Task: estimate the GFN1-xTB (tight binding) result for tetragonal Pb3SnSe4 [P4/mmm].
Answer: volume 25.0 Å³/atom

Q: What does DFT (LDA) give for Nb5C6 [P63/mcm]?
A: The volume is 11.6 Å³/atom.

Q: What does PBE+D3(BJ) give for trigonal MoSSe [P3m1] (-1.5% biaxial strain in the (0001) plane)?
A: The volume is 18.0 Å³/atom.

Task: estimate the rigid-ion Morse (force field) result for orthorhombic SnSi2O6 [C222] (-1.5% biaxial strain in the (100) plane).
Answer: volume 16.6 Å³/atom

Q: What does SevenNet-0 (machine-learned potential) give for rhombohedral Sc3GaH12 [R-3m]?
A: The volume is 15.1 Å³/atom.

Task: estimate the BLYP result for tetragonal PbZnS2 [P-4m2].
Answer: volume 28.8 Å³/atom

Q: What does SCAN give for tetragonal SnO2 [P42/nmc]?
A: The volume is 11.2 Å³/atom.
In the lab, SnO2 (P42/mnm) shows a volume of 11.92 Å³/atom (diffraction).

Q: What does DFT (PBEsol) give for Na3BN2 [P21/c] (+0.8% biaxial strain in the (100) plane)?
A: The volume is 13.8 Å³/atom.
In the lab, unstrained Na3BN2 (P21/c) shows a volume of 13.87 Å³/atom (diffraction).

Q: What does MACE-MPA-0 (machine-learned potential) give for trigonal Sn3SSe2 [P-3m1] (at 4.5 GPa)?
A: The volume is 24.9 Å³/atom.

Task: estimate the PET-MAD-S 1.6 (machine-learned potential) result for rhombohedral Li2TaNbO6 [R3] (-0.8% biaxial strain in the (0001) plane).
Answer: volume 10.4 Å³/atom

Task: estimate the PET-OMAD-S (machine-learned potential) result for Cd3ZnTe4 [Cm] (-1.5% biaxial strain in the (001) plane).
Answer: volume 32.2 Å³/atom

Task: estimate the SevenNet-l3i5 (machine-learned potential) result for CsCl-type NdCd.
Answer: volume 28.9 Å³/atom

Q: What does MACE-MPA-0 (machine-learned potential) give for orthorhombic In2AlGaAsSb3 [Amm2]?
A: The volume is 31.4 Å³/atom.

Task: estimate the DFT (PBEsol) result for TiN (-1.5% uniaxial strain along [001]).
Answer: volume 9.2 Å³/atom
In experiments on unstrained TiN (Fm-3m), the volume is 9.51 Å³/atom (diffraction).

Task: estimate the BLYP result for Sc3NiSi3 [C2/m] (-4.5% biaxial strain in the (001) plane).
Answer: volume 16.6 Å³/atom

Task: estimate the EAM (force field) result for orthorhombic Fe4Co3Pd [Cmmm].
Answer: volume 11.8 Å³/atom